Computed values

With GW (G₀W₀@PBEsol), we obtain for zinc oxide (ZnO) a theoretical band-gap energy of 2.1 eV. In experiments on it, the band gap is 3.2 eV (bulk).
Calculations on a sheet of MoWS4 (+4.5% uniaxial strain in its plane, at right angles to a shortest lattice vector) with DFT (PBE) yield an electron effective mass m* of 0.36 m₀.
With PET-MAD-S 1.6 (machine-learned potential), we obtain for Li4Au3Cu3Ge2 [Cm] (+3.6% biaxial strain in the (010) plane) a cell volume per atom of 17 Å³/atom.
Calculations on Sb2WO6 [Aea2, orthorhombic] with DFT (PBEsol) (remark: doubtful) yield an electron effective mass m* of 1.35 m₀.
With HSE06 hybrid DFT, we obtain for cubic LaAlO3 [Pm-3m, cubic] a theoretical smallest direct gap of 5.026 eV. As measured, LaAlO3 (R-3c) has a band gap of 5.6 eV (single crystal, optical measurement).
Calculations on spinel Hf3N4 with DFT (PBEsol) yield a theoretical smallest direct gap of 0.960 eV. In the lab, Hf3N4 (I-43d) shows a band gap of 2.05 eV (soft X-ray absorption and emission spectroscopy).
Calculations on ordered WS1.25Se0.75 [Pm, monoclinic] ((001)-plane biaxial strain: +3%) with SCAN yield a theoretical smallest direct gap of 1.151 eV.
Calculations on strontium aluminum zirconium oxide (SrAl2ZrO6) [R32, rhombohedral] (at a pressure of 16 GPa) with DFT (PBEsol) yield a cell volume per atom of 10 Å³/atom.
With DFT-LDA, we obtain for ordered Ge0.625Si0.375 [P3m1, trigonal] ((0001)-plane biaxial strain: +1%) a strain-induced change in total energy of 2.582 meV/atom and a mean biaxial stress (tension positive) of 1.947 GPa.
With HSE06@PBE, we obtain for chalcopyrite ZnGeAs2 [I-42d] (-1.5% biaxial strain in the (110) plane) a theoretical smallest direct gap of 0.999 eV. In experiments on unstrained ZnGeAs2 (I-42d), the band gap is 1.15 eV.
With DFT (PBE), we obtain for delta-TaN [Fm-3m, cubic] a DOS at the Fermi level of 0.366 states/eV per atom and an average band velocity magnitude at E_F of 10.33 10⁵ m/s.
With DFT (PBEsol), we obtain for the Fe-Ni compound Fe5Ni3 [C2, monoclinic] (-4.5% strain applied along the [010] axis) a distance from Fe to its farthest first-shell neighbor of 2.544 Å and a mean transverse strain ε_trans of 1.928 %.
Calculations on Cs2SnClI5 [I4mm, tetragonal] with PW91 yield a cell volume per atom of 43 Å³/atom.
With r2SCAN meta-GGA, we obtain for BaSrHfSnO6 [P4/nmm] (remark: doubtful: it includes the strain energy of another functional's geometry) an energy relative to the F-43m ordering of 11.23 meV/atom.
Calculations on a freestanding sheet of Sb2SeTe2 (biaxially strained in plane by +1.5%) with DFT (PBEsol) yield a direction-averaged hole mass m_h (harmonic mean) of 0.482 m₀, a strain-induced change in total energy of 3.229 meV/atom and a mean in-plane stress (σ_xx + σ_yy)/2 (negative in compression) of 1.162 N/m.
With DFT-LDA, we obtain for lithium iron phosphide (LiFeP) [P4/nmm, tetragonal] (+4.5% strain applied along the [110] axis) a near-Fermi-level density of states (DOS, window half-width ≈ 0.2 eV) of 0.498 states/eV per atom.
Calculations on ordered Ta0.5Nb0.5Si [R-3m, rhombohedral] with DFT (PBE) yield a cell volume per atom of 17 Å³/atom.
Calculations on chromium bismuth molybdenum antimonide (CrBiMoSb3) [Pm, monoclinic] with DFT (PBE) yield a magnetization M of 0.5 μB/atom.
Calculations on CdZnF4 [Cmmm] (-3% uniaxial strain along [100]) with HSE06@PBE yield a theoretical band-gap energy of 5.3 eV.
With MACE-MPA-0+D3(BJ) (machine-learned potential), we obtain for Ga3BP4 [R3m] (remark: without LO-TO splitting) a highest optical phonon frequency at Γ of 572 cm⁻¹.
With PBE+D3(BJ), we obtain for tantalum molybdenum selenide (TaMoSe4) [Pmmn, orthorhombic] ((010)-plane biaxial strain: +1.5%) a strain-induced change in total energy of 5.296 meV/atom and a mean biaxial stress (tension positive) of 2.826 GPa.
With r2SCAN meta-GGA, we obtain for a freestanding sheet of aluminum selenide (AlSe) (-0.75% uniaxial strain along the shortest lattice vector) an ionisation energy of 5.3 eV.
With rev-vdW-DF2, we obtain for WNbAl10 [P312] (-1% uniaxial strain along [0001]) (remark: doubtful) a near-Fermi-level density of states (DOS, window half-width ≈ 0.4 eV) of 0.295 states/eV per atom.
Calculations on W2Mo2STe7 [Pm] (+1% uniaxial strain along [100]) with r2SCAN meta-GGA yield an electron effective mass m* of 0.63 m₀.